First-principles data

At the PET-MAD-S 1.6 (machine-learned potential) level, Ni3In2S2 (R-3m) (+3% uniaxial strain along [0001]) shows a V/N of 16.4 Å³ per atom. According to LAK, CdHg4Te5 (I-4m2) (+1.5% biaxial strain in the (100) plane) has a V/N of 38.6 Å³ per atom. According to DFT (LDA), rhombohedral ordered NiGe0.25Si0.75 (No. 146) has a V/N of 11.2 Å³ per atom. According to DFT-PBEsol, tetragonal MnFeNi6 (No. 123) has a V/N of 10.7 Å³ per atom. According to PBE+D3(BJ), trigonal SnReSSe3 (No. 156) ((0001) biaxial strain, ε = -2%) has a V/N of 21.1 Å³ per atom. At the DFT-PBE level, tetragonal Cs2LiInI6 (No. 123) (external pressure of 2 GPa) shows a V/N of 38.8 Å³ per atom. At the DFT-r2SCAN level, AlTaO4 (P1) (Cm order with 62% unlike pairs) shows a V/N of 12.4 Å³ per atom. When AlTaO4 (C2/m) is measured, the volume is 11.73 Å³/atom (diffraction). According to DFT-PBEsol, monoclinic Co2AgCu2 (No. 12) has a V/N of 12.1 Å³ per atom.